GGA-PBEsol predicts that Zr2Co2In [No. 127] (-3% uniaxial strain along [100]) (remark: doubtful: the k-mesh, or the interpolation on it, may be too coarse) has a mean density of states in a window of roughly ±0.2 eV centred on E_F of 0.916 states/eV per atom.
LDA gives Bi3InSeTe5 [No. 8] a formation energy from the elements of -0.2 eV atom⁻¹.
GFN1-xTB (tight binding) predicts that zincblende GaN (+1% biaxial strain in the (110) plane) has a mean atomic volume of 13 Å3/atom. Experimentally, unstrained GaN (P63mc) has a volume of 11.52 Å³/atom (diffraction).
PET-MAD-S 1.6+D3(BJ) (machine-learned potential) gives Bi4SSe3I4 [No. 6] a G_H of 8.98 GPa, a modulus of elasticity (Hill average) of 23.23 GPa and a Poisson's ratio ν_H in the Hill approximation of 0.293.
GGA-PBE predicts that AgAsSe2 [No. 156] has a crystallographic density D_x of 5.081 g/cm³, an average nearest-neighbor distance of 2.517 Å, a length of lattice vector a of 4.527 Å, a unit cell dimension c of 6.274 Å and an average nearest-neighbor distance at the 4-coordinate As site of 2.593 Å.
HSE predicts that Y2MnNiO6 [No. 187] has a calculated E_g of 0.0 eV. When Y2MnNiO6 (P21/c) is measured, the optical gap is 1.68 eV (assuming direct allowed transitions, at an unstated temperature, from a Tauc plot of absorption, on a polycrystal with some impurity phases).
HSE gives InSbSTe2 [No. 160] a calculated E_g (direct) of 1.310 eV.
GGA-PBEsol gives PbSnO2Te [No. 107] a mean density of states in a window of roughly ±0.2 eV centred on E_F of 0.303 states/eV per atom.
GGA-PBEsol predicts that Cr2Te3 [R-3] (+1% biaxial strain in the (11-20) plane, other dimensions held) has an average nearest-neighbor distance of 2.693 Å, a min. Cr–1NN distance of 2.686 Å and a largest Cr–ligand distance in the first coordination shell of 3.100 Å.
BLYP predicts that B8NAs4Sb3 [P3m1] has a mean density of states in a window of roughly ±0.4 eV centred on E_F of 0.072 states/eV per atom.
GGA-PBE gives Mn2Ag4GaSn [No. 166] a length of lattice vector a of 4.640 Å, a unit cell dimension c of 22.79 Å, a crystallographic density D_x of 8.553 g/cm³ and an average nearest-neighbor distance of 2.764 Å.
r²SCAN predicts that HfZrN2 [No. 166] has a calculated E_g of 0.0 eV.
LDA gives MnFeCo3Pd3 [No. 47] (+3% shear strain between [100] and [001]) an average nearest-neighbor distance of 2.491 Å, a min. Pd–1NN distance of 2.487 Å and a largest Pd–ligand distance in the first coordination shell of 2.681 Å.
PET-OMAD-S (machine-learned potential) gives Li3Al2Bi2 [No. 12] (-0.8% biaxial strain in the (100) plane) a mean atomic volume of 23 Å3/atom.
MACE-MPA-0 (machine-learned potential) predicts that Pd5NiGe3 [No. 38] has a lowest optical phonon frequency at Γ (imaginary shown as negative) of 57.70 cm^-1.
GGA-PBEsol predicts that a sheet of CuI has a calculated E_g of 2.1 eV.
PET-OMat-S+D3(BJ) (machine-learned potential) predicts that Mo4S4SeTe3 [No. 6] (+0.5% biaxial strain in the (001) plane) has an energy relative to the unstrained structure of 0.673 meV per atom and a mean in-plane normal stress in the tension-positive convention of 1.016 GPa.
LDA gives Mn2CoNi [No. 47] (+1% biaxial strain in the (001) plane) a mean density of states in a window of roughly ±0.4 eV centred on E_F of 1.347 states/eV per atom and a maximum site-projected spin moment of 2.013 μB.
PBE0@PBE gives SrSe [No. 225] (on the lattice of SrS) a calculated E_g of 3.6 eV. Experiment gives unstrained SrSe (NaCl structure, Fm-3m) a band gap of 3.81 eV (2 K, indirect, X-Gamma).
GGA-PBEsol gives InAlO3 [No. 194] (on the lattice of LuAlO3) an average nearest-neighbor distance of 1.939 Å and an average nearest-neighbor distance at the 6-coordinate In site of 2.198 Å.
HSE gives cryolite-type Na3LuF6 [No. 14] a calculated E_g of 8.6 eV.
GGA-PBEsol gives NiCu2 [No. 139] (on the lattice of PtCu2) an average nearest-neighbor distance of 2.534 Å and an average nearest-neighbor distance at the 12-coordinate Ni site of 2.615 Å.
GGA-PBE gives CaNi2B2 [No. 70] a net magnetic moment μ of 0.0 Bohr magnetons per atom.
WC predicts that a nanosheet of SnSiO3 has an ionization potential (IP) of 5.6 eV.